Computed values

Calculations on triclinic Cs₂NaLi₂Br₅ [P1] (+1.5% uniaxial strain parallel to [100]) with GW (G0W0 from r2SCAN) (remark: doubtful: the cell's symmetry or starting geometry may have kept it from a lower structure) yield a computed lowest direct bandgap of 6.741 eV.
Calculations on hexagonal SiO₂ [P6₂22] (+1.6% [0001] uniaxial strain, lateral dimensions fixed) with optB88-vdW yield a computed lowest direct bandgap of 6.272 eV. In experiments on unstrained SiO2 (P42/mnm), the optical gap is 8.75 eV (single crystal, 290 K, optical absorption threshold).
With evGW0@r2SCAN, we obtain for trigonal Hf₄SnS₇Se₃ [P3m1] a computed lowest direct bandgap of 2.226 eV.
Calculations on tetragonal InBiNb₂O₈ [I4̄] with GAM yield a computed lowest direct bandgap of 2.620 eV.
Calculations on Xe [Fm-3m] with DSH yield a computed lowest direct bandgap of 10.21 eV. Experimentally, Xe (fcc, Fm-3m) has a band gap of 9.3 eV.
With HSE06, we obtain for MgZnO2 [C2/m] (+3% biaxial strain in the (001) plane, other dimensions held) a computed lowest direct bandgap of 3.608 eV. In experiments on MgZnO2 (alloy, P63mc), the band gap is 4.5 eV (film).
Calculations on CO₂-III with LMBJ yield a computed lowest direct bandgap of 10.43 eV.
Calculations on triclinic C₆H₁₂Se₂ [P1̄] with GW (G0W0 from r2SCAN) yield a computed lowest direct bandgap of 4.263 eV.
Calculations on orthorhombic CH₄N₂Se [Pmc2₁] (1 GPa) with LDA yield a computed lowest direct bandgap of 2.672 eV.
With TPSS, we obtain for cubic NaAu₃HfTe₄ [P4̄3m] (ε_biax = +3.6% in the (001) plane) a computed lowest direct bandgap of 0.839 eV.
Calculations on trigonal Zr₂Sn₂S₅Se₃ [P3m1] (2 GPa) with HSE12 yield a computed lowest direct bandgap of 2.256 eV.
With PBEsol, we obtain for orthorhombic BaSiO₃ a computed lowest direct bandgap of 4.866 eV.